Computed values

crystal	space group	experiment	theory	E_form [eV atom⁻¹]
CoSc₂As	Amm2	-	r2SCAN meta-GGA	-0.86
VTl₂Se₂F	P2₁/m	-	r2SCAN meta-GGA	-1.13
Bi₂Au₂Ba	P2₁/m	-	r2SCAN+rVV10	-0.57
Tl₄NaI₅	Immm	-	r2SCAN+rVV10	-0.85
CuZr₆Te₂	P6̄2m	-	r2SCAN meta-GGA	-0.59
Pt₆Pd₂LaCaB₂	P6/mmm	-	r2SCAN meta-GGA	-0.84
Cs2CaSnF6	Fm-3m	-	r2SCAN meta-GGA	-3.15
Co₂Zr	P6₃/mmc	Co2Zr (Fd-3m): formation enthalpy = -107 kJ/mol (298 K, direct synthesis calorimetry)	r2SCAN meta-GGA	-0.20
Fe₂V₄N	Fd3̄m	-	r2SCAN meta-GGA	-0.48
V4O3F9	P1	-	r2SCAN+U	-2.96
C₉H₁₁AlN₂	C2/m	-	r2SCAN+rVV10	-0.10
Al₄MgY₅	P4/mmm	-	r2SCAN meta-GGA	-0.38
Ga₂CuNi₃	P3̄m1	-	r2SCAN meta-GGA	-0.29
AuAgBaSb₂	I4̄m2	-	r2SCAN+rVV10	-0.57
C₁₂H₁₇PS₃	P2₁	-	r2SCAN+rVV10	-0.09
TaEuK₅P₄	Cc	-	r2SCAN+rVV10	-0.77